Simulation summary

* K<sub>2</sub>Li<sub>8</sub>NbVO<sub>10</sub> (P1, No. 1): PET-OMat-S (machine-learned potential) volume per atom 11.1 Å^3/atom
* zinc-blende GeC (F-43m): WC volume per atom 12.0 Å^3/atom
* 2H-BaMnO3 (P63/mmc): GGA-PBE (remark: not the ground state) volume per atom 14.1 Å^3/atom [expt.: volume 13.54 Å³/atom (diffraction)]
* ScIn<sub>3</sub>O<sub>6</sub> (R3, No. 146), ε<sub>biax</sub> = -1.5% in the (0001) plane: PET-OMat-S (machine-learned potential) volume per atom 12.8 Å^3/atom
* RuW<sub>2</sub>NbO<sub>8</sub> (Cmmm, No. 65), [001] axis strained uniaxially by +1.5%: GGA-PBEsol volume per atom 11.1 Å^3/atom
* Ga<sub>7</sub>CCl<sub>12</sub> (R-3, No. 148), at 8 gigapascals: SevenNet-0 (machine-learned potential) volume per atom 18.9 Å^3/atom
* TlI-type silver chloride: PET-OMat-S (machine-learned potential) volume per atom 21.4 Å^3/atom [expt.: AgCl (Fm-3m): volume 21.33 Å³/atom (diffraction)]
* HfNb<sub>3</sub>O<sub>8</sub> (Pmmm, No. 47), ε<sub>biax</sub> = -0.8% in the (001) plane: GGA-PBE volume per atom 12.1 Å^3/atom